KFe2SbO5 (space group C2/c) | r2SCAN+U | max. atomic moment: 3.64 μB | saturation magnetic polarisation J_s: 0.00 T | magnetic energy difference ΔE = E_other − E_FM (lowest-energy other order): -314 meV per magnetic atom
thorium nitride fluoride (space group P4/nmm) | HSE | theoretical band-gap energy: 3.6 eV; vs lab value: ThNF (R-3m): band gap = 3.0 eV (approximate experimental value)
NiCoMoO6 (space group P312) | r2SCAN+U | atomic volume: 10 A^3/atom
indium monochloride (space group R3m) | HSE | theoretical band-gap energy: 1.6 eV
MgBe4CN2 (space group R-3m) | diffusion Monte Carlo on cohesion (with LDA's fixed nodes, against r2SCAN) | cohesive energy correction ΔE_coh from diffusion quantum Monte Carlo: -0.22 eV per atom
KTlAg2Se2 (space group P21/m) | r2SCAN+rVV10 | E_f: -0.6 eV per atom
Na3Mn3Ge2Te8 (space group R-3m) | r²SCAN | mass density: 4.98 g/cm^3 | energy relative to the most stable decomposition products: 25 meV/atom | E_coh per atom: 3.00 eV per atom | density of states at the Fermi level: 0.10 per eV per atom
NaB2H7 (space group C2) | r²SCAN | bulk modulus B_0: 17 GPa
CsCo2O4 (space group I-4) | r2SCAN+U | atomic volume: 20 A^3/atom
La2Bi2Ti3O12 (space group Fmm2) | r²SCAN | E_f: -3.0 eV per atom
KBe4SbO7 (space group P3m1) | r²SCAN | mass density: 4.13 g/cm^3 | energy relative to the most stable decomposition products: 108 meV/atom | E_coh per atom: 5.39 eV per atom
lithium orthoantimonate (space group C2/c) | r²SCAN | atomic volume: 9 A^3/atom; vs lab value: Li3SbO4 (P2/c): volume = 9.49 Å³/atom (293 K, diffraction)
monoclinic double perovskite La2MnFeO6 | r2SCAN+U | mass density: 6.56 g/cm^3 | energy relative to the most stable decomposition products: 18 meV/atom
sodium niobium oxide (space group Fd-3m) | r²SCAN | net magnetic moment μ: 0.0 Bohr magnetons per atom
PdGeTeO6 (space group P312) | r²SCAN | max. atomic moment: 1.36 μB | saturation magnetic polarisation J_s: 0.00 T | magnetic energy difference ΔE = E_other − E_FM (lowest-energy other order): -42 meV per magnetic atom
cobalt(II) chromate (space group Cmcm) | r2SCAN+U | net magnetic moment μ: 0.0 Bohr magnetons per atom
KCaBi (space group Pnma) | r2SCAN+rVV10 | modulus of elasticity in shear: 13 GPa | Young's modulus E: 34 GPa
RhSbP (space group P21/c) | r²SCAN | E_f: -0.5 eV per atom
KNiPO4 (space group Pna21) | r2SCAN+U | largest altermagnetic band splitting: 0.13 eV | average altermagnetic spin splitting: 0.014 eV | E(lowest non-altermagnetic order) − E(lowest altermagnetic order): 0.8 meV per magnetic atom
Ag2PbGeS4 (space group Pmn21) | r²SCAN | net magnetic moment μ: 0.0 Bohr magnetons per atom
YZnAsO (space group P4/nmm) | r2SCAN+rVV10 | mass density: 6.00 g/cm^3 | energy relative to the most stable decomposition products: -39 meV/atom | E_coh per atom: 5.05 eV per atom
Na2CrSe2 (space group Immm) | r2SCAN+rVV10 | net magnetic moment μ: 0.0 Bohr magnetons per atom
HfV2H5 (space group R3) | r²SCAN | mass density: 7.98 g/cm^3 | energy relative to the most stable decomposition products: 54 meV/atom | E_coh per atom: 3.73 eV per atom | density of states at the Fermi level: 0.41 per eV per atom
V6O13 (space group Cm) | r²SCAN | E_f: -2.5 eV per atom; vs lab value: V6O13 (C2/m): formation enthalpy = -1062 kcal/mol, or -2.424 eV/atom (298 K)